Simulation summary

As measured, HgIn2Te4 (I-42m) has a band gap of 0.9 eV (defect stannite, single crystal, 300 K, direct, E perpendicular to c, electroreflectance). When defect stannite HgIn2Te4 is calculated with SCAN, the computed VBM–CBM gap is 0.69 eV. When HfO2 (phase not stated) is measured, the band gap is 5.5 eV (approximate). We ran HSE06@PBE on HfO2 (Pca21) and found that its computed VBM–CBM gap is 6.24 eV. In experiments on LiCl (Fm-3m), the optical gap is 8.6 eV (lowest absorption peak). When rock salt LiCl is calculated with DFT (PBEsol), the computed VBM–CBM gap is 6.35 eV. We ran HSE06 hybrid DFT on a (100) slab of ordered SrHf0.5Zr0.5O3 (I4/m, no. 87) (5.7 Å film) and found that its computed VBM–CBM gap is 4.93 eV. In experiments on bulk ZnGeN2 (Pna21), the band gap is 3.3 eV (approximate value). When a (010) slab of orthorhombic ZnGeN2 (9.6 Å film) is calculated with DFT (PBEsol), the computed VBM–CBM gap is 1.64 eV. Experiment gives Si0.5Ge0.5 (alloy, amorphous) an optical gap of 1.43 eV (film, hydrogenated a-Si,Ge:H, about 50 at.% Ge, magnetron sputtered, Tauc plot). When a (110) slab of zinc blende Si0.5Ge0.5 (F-43m, no. 216) (7.9 Å film, hydrogen-capped) is calculated with HSE06 hybrid DFT, the computed VBM–CBM gap is 1.99 eV. As measured, In0.5Ga0.5N (alloy, wurtzite, P63mc) has a band gap of 1.75 eV (film, 295 K, optical absorption). When a (010) slab of ordered In0.5Ga0.5N (Pmc2_1, no. 26) (11.7 Å film) is calculated with HSE06@PBE, the computed VBM–CBM gap is 1.43 eV. Experimentally, bulk Co (A1, Fm-3m) has a band gap of 0 eV (metallic, no gap). We ran r²SCAN+rVV10 on a (110) slab of face-centered cubic Co (7.5 Å film) and found that its computed VBM–CBM gap is 0.00 eV. Measurements on BN (P-6m2) find an optical gap of 6.15 eV (nanostructure, 1 layer, 4 K, deep-UV reflectance contrast). When a 2D slab of BN (P-6m2, no. 187) (1 layer) is calculated with HSE06 hybrid DFT, the computed VBM–CBM gap is 5.64 eV. Experiment gives Cs2TiCl6 (Fm-3m) an optical gap of 2.54 eV (film, optical absorption onset). We ran HSE06 hybrid DFT on the (111) surface of Cs2TiCl6 (Fm-3m) (17.6 Å film) and found that its computed VBM–CBM gap is 3.69 eV. When K2NaCl3 (P-3m1, no. 164) is calculated with HSE06@PBE, the computed VBM–CBM gap is 6.25 eV. When a (11-20) slab of ordered AlAs0.5Sb0.5 (R3m, no. 160) (8.5 Å film) is calculated with DFT (PBEsol), the computed VBM–CBM gap is 0.85 eV. When Ti2PdZn (P4/mmm, no. 123) is calculated with DFT (PBEsol), the computed VBM–CBM gap is 0.00 eV. We ran rev-vdW-DF2 on a 2D slab of MoSeTe (C2/m, no. 12) (2 layers) and found that its computed VBM–CBM gap is 0.97 eV. In experiments on bulk MnTe (NiAs type, P63/mmc), the optical gap is 1.3 eV (approximate value). When the (10-10) surface of α-MnTe (P63/mmc) (14.6 Å film) is calculated with DFT-LDA (remark: not the ground state), the computed VBM–CBM gap is 0.00 eV. We ran DFT (PBEsol) on a (010) slab of ordered ZnS0.5Se0.5 (Pmc2_1, no. 26) (6.7 Å film) and found that its computed VBM–CBM gap is 1.84 eV. We ran DFT-LDA on the (010) surface of RuNiGeSi (Pmn21) (16.5 Å film) and found that its computed VBM–CBM gap is 0.00 eV. As measured, CdS (greenockite, P63mc) has a band gap of 2.4 eV. We ran vdW-DF-cx on CdS (P6_3/mmc, no. 194) and found that its computed VBM–CBM gap is 0.45 eV. Experimentally, bulk FeAsS (P21/c) has a band gap of 0.78 eV. We ran DFT (PBEsol) on a (100) slab of arsenopyrite (FeAsS) (10.4 Å film) (remark: doubtful: the gap is so narrow that the bands may be crossed or inverted) and found that its computed VBM–CBM gap is 0.10 eV. When a (100) slab of TiNbO4 (about 10 Å thick ({110} on the underlying tetragonal axes), with Se for the outermost O) is calculated with revPBE+U, the computed VBM–CBM gap is 0.00 eV. We ran DFT (PBE) on a 2D slab of ordered Mg0.5Zn0.5Cl2 and found that its computed VBM–CBM gap is 4.49 eV. We ran HSE06@PBE on a (010) slab of β-NaAlO2 (10.6 Å film) and found that its computed VBM–CBM gap is 4.63 eV. When a 2D slab of CrIBr2 is calculated with DFT (PBEsol), the computed VBM–CBM gap is 1.37 eV. When a (100) slab of Si2CN4 (Aea2, no. 41) (5.5 Å film) is calculated with HSE06@PBE, the computed VBM–CBM gap is 4.98 eV. When a (10-10) slab of C14 TaCo2 (12.2 Å film) is calculated with DFT (PBEsol), the computed VBM–CBM gap is 0.00 eV. When a (001) slab of AuCu5 (about 13 Å thick ({111} on the underlying cubic axes), with Ni for the outermost Cu) is calculated with WC, the computed VBM–CBM gap is 0.00 eV. When a (110) slab of FePt2Ni (P4/mmm, no. 123) (5.8 Å film) is calculated with DFT (PBE), the computed VBM–CBM gap is 0.00 eV. We ran AM05 on a (001) slab of TaW2 (about 14 Å thick ({110} on the underlying cubic axes), with Nb for the outermost W) and found that its computed VBM–CBM gap is 0.00 eV. When bulk CaS (NaCl structure, Fm-3m) is measured, the band gap is 4.43 eV (2 K, indirect, X-Gamma). When the (001) surface of rock-salt CaS (Fm-3m) (14.1 Å film) is calculated with DFT (PBE), the computed VBM–CBM gap is 2.38 eV. When Ru2PtNi (P4mm, no. 99) is calculated with r2SCAN meta-GGA, the computed VBM–CBM gap is 0.00 eV. When a (100) slab of KLaTi2O6 (I-42m, no. 121) (8.2 Å film) is calculated with HSE03, the computed VBM–CBM gap is 3.62 eV. We ran HSE06@PBE on a 2D slab of InTaS2Se2 (Pm, no. 6) (1 layer) and found that its computed VBM–CBM gap is 0.93 eV.